With DFT-PBEsol, we obtain for HfZrTi$_{2}$N$_{4}$ (I$\bar{4}$m2) a lattice constant a of 4.394 Å, a lattice constant c of 8.741 Å, a density of 8.292 g/cm³ and a mean distance to the nearest neighbour of 2.160 Å.
Calculations on wurtzite GaN (at 4 GPa) with DFT-PBEsol yield a lattice constant a of 3.160 Å, a lattice constant c of 5.149 Å, a density of 6.245 g/cm³, a mean distance to the nearest neighbour of 1.932 Å, a shortest distance from Ga to its first shell of neighbours of 1.932 Å and a longest distance from Ga to its first shell of neighbours of 1.939 Å. Experiment gives GaN (P63mc) at ambient pressure a density of 6.15 g/cm³ (298 K). Experiment gives GaN (wurtzite, P63mc) at ambient pressure a = 3.189, c = 5.185 Å (298 K).
With DFT-PBEsol, we obtain for MgO (Fm$\bar{3}$m) a lattice constant a of 4.216 Å, a density of 3.571 g/cm³ and a mean distance to the nearest neighbour of 2.108 Å. Measurements on it find a = 4.212 Å (fcc, 298 K) and a density of 3.58 g/cm³ (periclase, 298 K).
With DFT-PBEsol, we obtain for Li2CN2 (I4/mmm) (-3% biaxial strain in the (001) plane) a lattice constant a of 3.548 Å, a lattice constant c of 8.854 Å, a density of 1.606 g/cm³, a mean distance to the nearest neighbour of 1.551 Å, a shortest distance from N to its first shell of neighbours of 1.233 Å and a longest distance from N to its first shell of neighbours of 1.233 Å. In the lab, unstrained Li2CN2 (I4/mmm) shows a = 3.687, c = 8.668 Å (X-ray diffraction). In the lab, unstrained Li2CN2 (tetragonal, I4/mmm) shows a density of 1.51 g/cm³.
Calculations on zinc-blende CdS (+1% biaxial strain in the (111) plane) with DFT-PBEsol yield a lattice constant a of 5.856 Å, a density of 4.780 g/cm³, a mean distance to the nearest neighbour of 2.532 Å, a shortest distance from Cd to its first shell of neighbours of 2.532 Å, a longest distance from Cd to its first shell of neighbours of 2.537 Å and a strain normal to the (111) plane of -0.914 %. Experimentally, unstrained CdS (cubic, F-43m) has a = 5.82 Å (X-ray diffraction) and a density of 4.82 g/cm³.
With DFT-PBEsol, we obtain for NaMgAs (P4/nmm) a lattice constant a of 4.376 Å, a lattice constant c of 7.119 Å, a density of 2.978 g/cm³, a mean distance to the nearest neighbour of 2.775 Å, a shortest distance from Na to its first shell of neighbours of 2.960 Å and a longest distance from Na to its first shell of neighbours of 3.634 Å. In experiments on it, a = 4.417, c = 7.13 Å (diffraction).
With DFT-PBEsol, we obtain for MoSi2-type TaNi$_{2}$ a lattice constant a of 3.135 Å, a lattice constant c of 7.795 Å, a density of 12.93 g/cm³, a mean distance to the nearest neighbour of 2.569 Å, a shortest distance from Ta to its first shell of neighbours of 2.569 Å and a longest distance from Ta to its first shell of neighbours of 2.599 Å. When TaNi2 (I4/mmm) is measured, a = 3.16, c = 7.95 Å (Cr2Al type, X-ray powder diffraction).
With DFT-PBEsol, we obtain for zinc-blende BeS (F$\bar{4}$3m) (at 12 GPa) a lattice constant a of 4.689 Å, a density of 2.647 g/cm³, a mean distance to the nearest neighbour of 2.030 Å, a shortest distance from Be to its first shell of neighbours of 2.030 Å, a longest distance from Be to its first shell of neighbours of 2.030 Å and a change in volume of -9.679 %. In the lab, BeS (ZnS type, F-43m) at ambient pressure shows a density of 2.36 g/cm³. In the lab, BeS (sphalerite, F-43m) at ambient pressure shows a = 4.86 Å (powder).
With DFT-PBEsol, we obtain for monoclinic Ga$_{2}$S$_{3}$ (Cc) a lattice constant a of 11.10 Å, a lattice constant b of 6.380 Å, a lattice constant c of 6.997 Å, a density of 3.686 g/cm³ and a β of the conventional cell of 121.0 °. As measured, it has a = 11.127, b = 6.412, c = 7.038 Å (monoclinic alpha'-Ga2S3, 300 K, powder XRD, on the paper's own axes) and a density of 3.6 g/cm³.
With DFT-PBEsol, we obtain for AgCuAl$_{2}$ (R3m) a lattice constant a of 2.850 Å, a lattice constant c of 25.52 Å, a density of 6.252 g/cm³ and a mean distance to the nearest neighbour of 2.621 Å.
With DFT-PBEsol, we obtain for GaAlBAs$_{3}$ (P3m1) (+3% biaxial strain in the (11-20) plane) a lattice constant a of 3.867 Å, a lattice constant c of 9.761 Å, a density of 4.468 g/cm³, a mean distance to the nearest neighbour of 2.287 Å, a shortest distance from Al to its first shell of neighbours of 2.413 Å and a longest distance from Al to its first shell of neighbours of 2.506 Å.
Calculations on B$_{2}$NAs (P$\bar{4}$m2) (+1.5% uniaxial strain along [110]) with DFT (r2SCAN) yield a lattice constant a of 3.009 Å, a lattice constant c of 4.269 Å, a density of 4.750 g/cm³, a mean distance to the nearest neighbour of 1.790 Å, a shortest distance from As to its first shell of neighbours of 1.980 Å and a longest distance from As to its first shell of neighbours of 1.980 Å.
Calculations on Li (Im$\bar{3}$m) with DFT-PBEsol yield a lattice constant a of 3.434 Å, a density of 0.569 g/cm³ and a mean distance to the nearest neighbour of 2.974 Å. When it is measured, a = 3.47 Å (bcc) and the density is 0.53 g/cm³ (bcc, 293 K).
With DFT-PBEsol, we obtain for epsilon-TiH2 (I4/mmm) (at 3 GPa) a lattice constant a of 3.163 Å, a lattice constant c of 4.093 Å, a density of 4.046 g/cm³, a mean distance to the nearest neighbour of 1.884 Å, a shortest distance from H to its first shell of neighbours of 1.884 Å and a longest distance from H to its first shell of neighbours of 2.236 Å. Experiment gives TiH2 (I4/mmm) at ambient pressure a = 3.193, c = 4.267 Å (diffraction). Experiment gives TiH2 (tetragonal, I4/mmm) at ambient pressure a density of 3.9 g/cm³.
Calculations on TaMo3 (P4/mmm) with DFT-PBEsol yield a lattice constant a of 3.162 Å, a lattice constant c of 6.332 Å, a density of 12.30 g/cm³ and a mean distance to the nearest neighbour of 2.730 Å.
With DFT-PBEsol, we obtain for rock-salt TaC a lattice constant a of 4.440 Å, a density of 14.64 g/cm³, a mean distance to the nearest neighbour of 2.220 Å, a shortest distance from Ta to its first shell of neighbours of 2.220 Å and a longest distance from Ta to its first shell of neighbours of 2.220 Å. Experimentally, it has a = 4.456 Å and a density of 14.3 g/cm³ (298 K).